DFT results

Crystal & Space group & System & Theory & Volume [Å^3/atom] & experiment \\
\hline
V3Co & Pm-3n & - & r2SCAN & 12 & - \\
lithium nitrate & R-3c, rhombohedral & - & PBE+D3 & 10 & - \\
hexagonal close-packed magnesium metal & - & +0.5% isotropic strain within the (0001) plane & SevenNet-l3i5 (machine-learned potential) & 23 & unstrained Mg (P63/mmc): volume = 23.24 Å³/atom (diffraction) \\
NTiW & Pmn21, orthorhombic & - & PET-OMat-S (machine-learned potential) & 12 & - \\
Cs3Sb & P63/mmc & - & PET-MAD-S 1.6 (machine-learned potential) & 56 & - \\
AlBN2 & P-4m2, tetragonal & - & PBE & 8 & - \\
Zr2CN & P4/mmm & 1 + 1 superlattice & PBEsol & 12 & - \\
MoSeTe & R3m & - & PET-OMat-S+D3(BJ) (machine-learned potential) & 22 & - \\
zinc blende Si0.5Ge0.5 & F-43m, cubic & -0.8% isotropic strain within the (001) plane & Tersoff (force field) & 21 & - \\
sphalerite-type cadmium(II) telluride & - & +1.2% isotropic strain within the (001) plane & r2SCAN & 36 & unstrained CdTe (F-43m): volume = 34.01 Å³/atom (diffraction) \\
calcite CaCO3 & R-3c & - & PBE & 13 & volume = 12.22 Å³/atom (diffraction) \\
AlBN4Sc2 & R3m, rhombohedral & - & PBE & 9 & - \\
hcp osmium & - & at 1.5 GPa & r2SCAN & 14 & Os (P63/mmc) at ambient pressure: volume = 13.99 Å³/atom (diffraction) \\
body-centered cubic metallic lithium & - & initial structure: I-43d & r2SCAN & 21 & volume = 21.05 Å³/atom (20 K, diffraction) \\
KS2Y & R-3m, rhombohedral & -1.5% isotropic strain within the (0001) plane & SevenNet-l3i5+D3(BJ) (machine-learned potential) & 25 & unstrained KS2Y (R-3m): volume = 25.54 Å³/atom (293 K, diffraction) \\
half-Heusler GeHfPt & - & -1% isotropic strain within the (110) plane & PBEsol & 19 & - \\
ScInN2 & R3m & - & PBE & 15 & - \\
AuNaTe & P63/mmc, hexagonal & - & LDA & 25 & volume = 25.54 Å³/atom (diffraction) \\
rock salt potassium bromide & - & - & PBEsol & 35 & volume = 35.69 Å³/atom (diffraction) \\
Ga3Nb & I4/mmm, tetragonal & +1.5% isotropic strain within the (001) plane & PBE & 17 & unstrained Ga3Nb (I4/mmm): volume = 15.65 Å³/atom (293 K, diffraction) \\
BiMg6Sb3 & Cm, monoclinic & - & PBE & 27 & - \\
ordered Cd0.5Zn0.5Te & P-4m2, tetragonal & - & LDA & 30 & - \\
cubic CsCdCl3 & Pm-3m & at 1 GPa & r2SCAN & 28 & CsCdCl3 (Pm-3m) at ambient pressure: volume = 28.12 Å³/atom (diffraction) \\
B2 AuLu & Pm-3m, cubic & - & AM05 & 21 & volume = 21.35 Å³/atom (diffraction) \\